DFT results

At the r2SCAN+rVV10 level, AlCoRuTi (F-43m, No. 216) shows a computed smallest direct gap of 0.168 eV. As measured, bulk MgTe (F-43m) has a band gap of 3.6 eV. According to r2SCAN+D4, a 2D sheet of MgTe (magnesium telluride) (R-3m, No. 166) (4 layers) has a computed smallest direct gap of 3.074 eV. At the DFT (LDA) level, a (11-20)-oriented AsBaO6Sb surface (P312, No. 149) (10.3 Å film) shows a computed smallest direct gap of 2.426 eV. According to WC, a (110)-oriented Ga2GeTe surface (I-42d, No. 122) (8.4 Å film) has a computed smallest direct gap of 1.004 eV. At the DFT-HSE06 level, a (001)-oriented La2N2Pt surface (I4/mmm, No. 139) (12.6 Å film) shows a computed smallest direct gap of 0.494 eV. At the DFT-HSE06 level, the (100) surface of CuSn2GaO4 (C2/m) (5.6 Å film) shows a computed smallest direct gap of 3.327 eV. According to HISS, a (010)-oriented ordered In0.25Ga0.25Al0.5N surface (C2/m, No. 12) (7.5 Å film) has a computed smallest direct gap of 1.020 eV. At the HISS level, a (11-20)-oriented AsBaO6V surface (P312, No. 149) (10.0 Å film) shows a computed smallest direct gap of 4.644 eV. At the DFT-HSE06 level, HKNaP (P3m1, No. 156) shows a computed smallest direct gap of 2.151 eV and a hole mass (harmonic mean over directions) of 0.976 m_e. According to BLYP, a (100)-oriented matlockite-type BaFI surface (4.6 Å film) has a computed smallest direct gap of 4.005 eV. According to r2SCAN+D3(BJ), Ca2GeS4 (Fddd, No. 70) has a computed smallest direct gap of 2.478 eV. According to DFT-r2SCAN, a (001)-oriented GeSi5 surface (P21/m, No. 11) (9.5 Å film, hydrogen-capped) has a computed smallest direct gap of 1.286 eV. At the HISS level, the (100) surface of Rb2NaLaF6 (I4/m) (12.7 Å film) shows a computed smallest direct gap of 7.556 eV. At the DFT-PBEsol level, the (110) surface of ZrGeO4 (zirconium germanate) (I41/amd, No. 141) (11.9 Å film) shows a computed smallest direct gap of 3.670 eV. According to HSEsol, a (100)-oriented AlNOZn surface (Pca21, No. 29) (8.2 Å film) has a computed smallest direct gap of 3.141 eV. At the mBEEF level, ordered Zr0.5Ti0.5Se2 (C2/m, No. 12) shows a computed smallest direct gap of 0.188 eV.